1. Ca$_3$SnSi$_2$O$_9$ (space group P2$_1$/c), (10-2) surface plane: r2SCAN ionization potential 5.66 eV
2. MgMnO$_3$ (space group R-3), (0001) surface plane: r2SCAN ionization potential 5.61 eV
3. olivine-type Mg$_2$SiSe$_4$, (100) surface plane: r2SCAN+rVV10 ionization potential 6.30 eV
4. InAsSe3 (space group Cmc21), (010) surface: r2SCAN+rVV10 ionization potential 5.69 eV
5. CuSbS$_3$ (space group R-3), (0001) surface plane: r2SCAN ionization potential 5.94 eV
6. Na$_2$ReO$_3$ (space group C2/m), (10-1) surface plane: r2SCAN ionization potential 3.01 eV
7. Ca$_2$PI (space group R-3m), (0001) surface plane: r2SCAN+rVV10 ionization potential 5.16 eV
8. SrAlSiH (space group P3m1), (11-20) surface: r2SCAN+rVV10 ionization potential 4.16 eV
9. CsEuAsS3 (space group P21/c), (100) surface: r2SCAN+rVV10 ionization potential 1.70 eV
10. beta-indium monoselenide, (0001) surface plane: LDA ionization potential 5.79 eV
11. SrPdTeO$_6$ (space group P312), (0001) surface plane: r2SCAN ionization potential 4.00 eV
12. MgBeO$_2$ (space group Pna2$_1$), (100) surface plane: r2SCAN ionization potential 5.84 eV
13. CuIn3P2Te2 (space group P-4m2), (001) surface: r2SCAN+rVV10 ionization potential 5.66 eV
14. sphalerite zinc selenide, (110) surface plane: r2SCAN ionization potential 5.95 eV [observed: ionisation energy 6.82 eV ((110) face)]
15. alpha-silver gallium oxide, (01-12) surface plane: r2SCAN+U ionization potential 5.49 eV
16. L-Mg$_2$NF, (001) surface plane: r2SCAN ionization potential 4.24 eV
17. dolomite-type CaSn(BO$_3$)$_2$, (01-12) surface plane: r2SCAN ionization potential 7.69 eV
18. RbYO2 (space group R-3m), (10-14) surface: r2SCAN+rVV10 ionization potential 3.83 eV
19. Mg2HgSe3 (space group Cc), (010) surface: r2SCAN+rVV10 ionization potential 6.32 eV
20. CsSmZnTe$_3$ (space group Cmcm), (010) surface plane: r2SCAN+rVV10 (remark: 4f levels left out) ionization potential 3.01 eV
21. YBi$_3$O$_6$ (space group R-3), (11-20) surface plane: r2SCAN ionization potential 4.98 eV
22. TbTeI (space group Pmmn), (001) surface plane: r2SCAN+rVV10 (remark: 4f levels left out) ionization potential 5.89 eV
23. tristrontium silicate (space group I4/mcm), (101) surface plane: r2SCAN ionization potential 4.43 eV
24. iron(II) oxide (space group C2/c), (10-1) surface plane: r2SCAN+U+rVV10 ionization potential 4.18 eV
25. Ge$_7$Si (space group P-43m), (100) surface plane: r2SCAN ionization potential 4.98 eV
26. AgIn2AsS2 (space group I-4m2), (001) surface: r2SCAN ionization potential 5.51 eV
27. Ba$_3$Sr$_2$Ta$_4$O$_{15}$ (space group P-3m1), (0001) surface plane: r2SCAN ionization potential 5.51 eV
28. BaGa$_2$Se$_4$ (space group Cccm), (011) surface plane: r2SCAN+rVV10 ionization potential 6.12 eV
29. SmInS$_3$ (space group Pmc2$_1$), (010) surface plane: r2SCAN+rVV10 (remark: 4f levels left out) ionization potential 6.73 eV
30. BiAlO3 (space group Pcca), (100) surface: r2SCAN+rVV10 ionization potential 5.99 eV
31. Hg2CdTe2S (space group Cmc21), (100) surface: r2SCAN ionization potential 5.54 eV
32. Mg$_3$SeS$_2$ (space group Cc), (010) surface plane: r2SCAN ionization potential 6.56 eV